Simulation summary

TaW3Mo2 (Cm) by r2SCAN → V/N 16.2 Å³/atom
TiSi (Cmmm), biaxially strained by +4.5% in the (001) plane by PBE → V/N 15.4 Å³/atom
ZrMoN2 (P-3m1), -1% uniaxial strain along [1-100] by LDA → V/N 10.7 Å³/atom
PbGe11 (P3m1) by PET-OMAD-S (machine-learned potential) → V/N 24.2 Å³/atom
Cd6Te5Se (P31m), biaxially strained by +2.4% in the (0001) plane by PBE → V/N 36.2 Å³/atom
Mg3PAs (Cmme) by PET-MAD-S 1.6 (machine-learned potential) → V/N 22.4 Å³/atom
Sr5Al9 (R-3m), +2% biaxial strain in the (0001) plane by PET-OMAD-S (machine-learned potential) → V/N 25.3 Å³/atom [experiment: unstrained Sr5Al9 (R-3m): volume 25.47 Å³/atom (diffraction)]
TaCoAl2 (Fmmm), [010] axis strained uniaxially by +0.8% by PBEsol → V/N 14.4 Å³/atom